{"compound": "tetragonal K2MnCl4Br2", "space_group": "I4/mmm", "system": "biaxially strained by -1.2% in the (001) plane", "method": "r2SCAN meta-GGA", "net magnetization [μB/atom]": 0.33}
{"compound": "Ba2La2O5", "space_group": "C2/m", "method": "r2SCAN meta-GGA", "computed band gap Eg [eV]": 3.24}
{"compound": "IrO2", "space_group": "P42/mnm", "system": "+1% uniaxial strain along [110]", "method": "DFT (PBEsol)", "electrical resistivity at 300 K [μΩ cm]": 8.2, "measured": "unstrained IrO2 (rutile, P42/mnm): resistivity = 49 μΩ cm (300 K)"}
{"compound": "cubic Gd3GaO", "space_group": "Pm-3m", "method": "HSE12s", "remark": "not the ground state", "wavenumber of the lowest-lying optical phonon at the Brillouin zone centre (negative if imaginary) [cm⁻¹]": 76.40}
{"compound": "monoclinic HfZrS3Se", "space_group": "Cm", "method": "MACE-MPA-0 (machine-learned potential)", "remark": "doubtful: it includes the strain energy of another functional's geometry", "ΔHf [eV per atom]": -1.50}
{"compound": "trigonal SrSbBiO6", "space_group": "P312", "system": "uniaxial strain ε = +1.5% along [11-20]", "method": "DFT (PBEsol)", "volume per atom [A^3/atom]": 15.3}
{"compound": "cubic ZrRuFeSn", "space_group": "F-43m", "system": "uniaxial strain ε = +0.8% along [110]", "method": "r2SCAN meta-GGA", "ρ_calc [g/cm³]": 9.555, "mean NN distance [angstrom]": 2.736, "shortest Ru nearest-neighbour distance [angstrom]": 2.737, "longest Ru–X distance (X = first-shell neighbor) [angstrom]": 2.755, "mean transverse strain ε_trans [%]": -0.204}
{"compound": "BaRhSi2", "space_group": "R-3m", "method": "r2SCAN meta-GGA", "lattice parameter a [angstrom]": 4.098, "c lattice constant [angstrom]": 18.00, "ρ_calc [g/cm³]": 5.640, "mean NN distance [angstrom]": 2.673}
{"compound": "rhombohedral CdZn4S2Se3", "space_group": "R3m", "method": "DFT (PBEsol)", "remark": "without LO-TO splitting", "highest Γ-point phonon frequency [cm⁻¹]": 330}
{"compound": "rhombohedral Nb2V3Fe", "space_group": "R-3m", "system": "biaxially strained by +3% in the (0001) plane", "method": "r2SCAN meta-GGA", "volume per atom [A^3/atom]": 14.8}
{"compound": "rhombohedral Ba4CaSe5", "space_group": "R-3m", "system": "sheared by +1.12% between the [0001] and [1-100] axes", "method": "TM", "computed minimum direct band gap [eV]": 2.173}
{"compound": "orthorhombic RuPtCuAl", "space_group": "Pmmm", "method": "DFT (PBEsol)", "ΔHf [eV per atom]": -0.39}
{"compound": "hexagonal NbS", "space_group": "P-6m2", "system": "biaxially strained by +1% in the (10-10) plane", "method": "DFT (PBEsol)", "near-Fermi-level density of states (DOS, window half-width ≈ 0.2 eV) [states/eV per atom]": 0.614, "average Fermi velocity [10⁵ m/s]": 5.773, "strain energy [meV atom⁻¹]": 3.131, "mean biaxial stress (tension positive) [GPa]": 3.632}
{"compound": "Al5NP4", "space_group": "R3m", "method": "r2SCAN meta-GGA", "computed minimum direct band gap [eV]": 1.032}
{"compound": "tetragonal Fe3CoPd2", "space_group": "P4/mmm", "method": "DFT (PBEsol)", "ρ_calc [g/cm³]": 9.747, "mean NN distance [angstrom]": 2.533, "lattice parameter a [angstrom]": 2.685, "c lattice constant [angstrom]": 10.38, "average distance from the Pd site to its 12 nearest neighbors [angstrom]": 2.659}
{"compound": "orthorhombic Sc4AlN5", "space_group": "Immm", "method": "DFT (PBEsol)", "volume per atom [A^3/atom]": 10.7}
{"compound": "hexagonal Ti2Cu2InGa", "space_group": "P-6m2", "method": "SCAN", "near-Fermi-level density of states (DOS, window half-width ≈ 0.2 eV) [states/eV per atom]": 0.833}
{"compound": "Ni2Ge", "space_group": "P63/mmc", "method": "WC", "volume per atom [A^3/atom]": 11.5}
{"compound": "cubic Re3Si", "space_group": "Pm-3n", "method": "HISS", "volume per atom [A^3/atom]": 13.9}
{"compound": "cubic Ba2CoSbO6", "space_group": "Fm-3m", "method": "r2SCAN meta-GGA", "remark": "not the ground state", "ρ_calc [g/cm³]": 6.917, "mean NN distance [angstrom]": 2.177, "lattice parameter a [angstrom]": 8.090, "average distance from the Co site to its 6 nearest neighbors [angstrom]": 2.045}
{"compound": "TiPd", "space_group": "P4/nmm", "method": "revTPSS", "volume per atom [A^3/atom]": 15.4, "measured": "TiPd (Pm-3m): volume = 16.08 Å³/atom (diffraction)"}
{"compound": "Mg2EuAs2", "space_group": "P-3m1", "method": "HSE06 hybrid DFT", "wavenumber of the lowest-lying optical phonon at the Brillouin zone centre (negative if imaginary) [cm⁻¹]": 94.71}
{"compound": "tetragonal Pd2PtSn", "space_group": "P4/mmm", "system": "biaxially strained by -1.5% in the (001) plane", "method": "vdW-DF2", "average Fermi velocity [10⁵ m/s]": 2.046, "strain energy [meV atom⁻¹]": 3.995, "mean biaxial stress (tension positive) [GPa]": -2.384}
{"compound": "monoclinic BiInS3", "space_group": "P21/m", "system": "biaxially strained by -1.6% in the (010) plane", "method": "r2SCAN meta-GGA", "computed band gap Eg [eV]": 1.49, "measured": "BiInS3 (Pnma): band gap = 1.3 eV (film, 500 nm, optical absorption)"}